Calculated properties

PET-OMAD-S (machine-learned potential) gives CV2 in P-3m1 a volume of 10.6 A^3/atom. Measurements on CV2 (Pbcn) find a volume of 10.99 Å³/atom (diffraction).